HfTi2Ni2Si3 (hafnium titanium nickel silicide) [No. 6]
functional: DFT (LDA)
D(E) averaged from about 0.4 eV below to about 0.4 eV above EF: 0.833 states/eV per atom

Yb2Sn intermetallic [No. 194]
functional: DFT-r2SCAN
unit cell dimension a: 5.279 angstrom
unit-cell parameter c: 6.976 angstrom
measured: a = 5.371, c = 7.063 Å (diffraction)

Cd2Zn3S5 [C2], (100) surface, 8.8 Å film
functional: DFT-PBEsol
ionization potential: 5.64 eV

PdAg2 intermetallic [No. 62], neutral Ag vacancy (site 1 of 2), supercell of 36 atoms
functional: DFT-r2SCAN
D(E) averaged from about 0.4 eV below to about 0.4 eV above EF: 0.334 states/eV per atom

lithium niobite(11-20) [No. 160], 10.1 Å thick film
functional: DFT (LDA)
remark: doubtful: it includes the strain energy of another functional's geometry
surface formation energy: 2.65 J/m^2

Ti8C5 (titanium carbide) [No. 166], Ge at the C position (site 3 of 3), substitution level 1/10
functional: DFT-HSE06
remark: doubtful: the average over energy may be far from the value at the Fermi level itself, and can even change the other way
D(E) averaged from about 0.4 eV below to about 0.4 eV above EF: 0.352 states/eV per atom

ZrPd5As [P4/mmm], neutral As vacancy, 28-atom cell, from the pure elements
functional: r2SCAN+D3(BJ)
defect formation enthalpy ΔHf: 1.43 eV

NbRu3 intermetallic, slab cut parallel to the (0001) plane, ~9 Å thick
functional: rev-vdW-DF2
D(E) averaged from about 0.2 eV below to about 0.2 eV above EF: 0.984 states/eV per atom

ScNbGe (scandium niobium germanide) [No. 129], (001) facet, 14.8 Å thick film
functional: DFT-HSE06
remark: doubtful: it includes the strain energy of another functional's geometry
surface formation energy: 1.12 J/m^2

La4Pd3Rh intermetallic [No. 8]
functional: DFT-r2SCAN
heat of formation: -0.84 eV per atom

TaZn2Al5 intermetallic [No. 12], Hf at the Ta position, substitution level 1/4
functional: DFT-r2SCAN
D(E) averaged from about 0.4 eV below to about 0.4 eV above EF: 0.339 states/eV per atom

CsCl-type TmCd [Pm-3m], In substituting for Cd, 1 in 16
functional: DFT-PBEsol
D(E) averaged from about 0.4 eV below to about 0.4 eV above EF: 3.806 states/eV per atom
spin polarization near the Fermi level: -83.93 %
total magnetic moment per cell: 20.6 Bohr magnetons
maximum atom-resolved spin moment: 1.294 Bohr magnetons

YSc4In3N8 (yttrium scandium indium nitride) [No. 6], neutral Sc vacancy (site 3 of 4), supercell of 32 atoms
functional: DFT-PBEsol
remark: doubtful: the moment doesn't fit the electron count, so bands are partly filled on this k-mesh
total magnetic moment per cell: 1.135 Bohr magnetons
maximum atom-resolved spin moment: 0.196 Bohr magnetons

Ti6MoCu intermetallic [No. 139], (100) facet, 6.4 Å thick film
functional: DFT-HSE06
theoretical E_gap: 0.00 eV

InAl5N3P3 [No. 156], neutral P vacancy (next to 1 Al and 3 In), 48-atom supercell, referenced to the pure elements
functional: DFT-HSE06
remark: doubtful: it includes the strain energy of another functional's geometry
defect formation enthalpy ΔHf: -0.71 eV

Mg3ZnV2O8 (magnesium zinc vanadium oxide) [No. 166]
functional: MACE-MPA-0 (machine-learned potential)
G_Hill: 65.72 GPa
VRH Young's modulus: 172.8 GPa
highest zone-center phonon frequency of the computed cell: 730.2 1/cm
ΔE_mix vs. Fd-3m Mg2VO4 and Fd-3m Zn2VO4: -2.667 meV/atom
Poisson's ratio (Hill): 0.315
longitudinal sound velocity vl (polycrystalline): 7.789 km s⁻¹

NbCoCuIn intermetallic [No. 216], (110) facet, 8.7 Å thick film
functional: SCAN+rVV10
workfunction: 4.58 eV

CrPdAu2 intermetallic [No. 123]
functional: DFT-r2SCAN
compression modulus: 149 GPa

TiWMoAl intermetallic [No. 216], neutral W vacancy, supercell of 32 atoms
functional: DFT-r2SCAN
D(E) averaged from about 0.4 eV below to about 0.4 eV above EF: 0.737 states/eV per atom

AgZnGa, (11-20) film, about 9 Å thick
functional: BEEF-vdW
workfunction: 4.50 eV

Cu3Zn intermetallic [No. 194], Au at the Zn position, substitution level 1/6
functional: DFT-r2SCAN
substitution energy: 0.25 eV

CrCoPt2 intermetallic [No. 139], (100) facet, 5.6 Å thick film
functional: optPBE-vdW
remark: not the ground state
surface formation energy: 2.35 J/m^2

La3Pt4Ge2 (lanthanum platinum germanide) [No. 12]
functional: DFT-r2SCAN
remark: doubtful: it includes the strain energy of another functional's geometry
heat of formation: -1.17 eV per atom

Ag2Al2S3Te [No. 5], Cl at the S position (site 1 of 2), substitution level 1/12
functional: vdW-DF3-opt2
theoretical max. energy gap near EF: 1.292 eV
theoretical HOMO-LUMO energy gap ΔEHL: 0.000 eV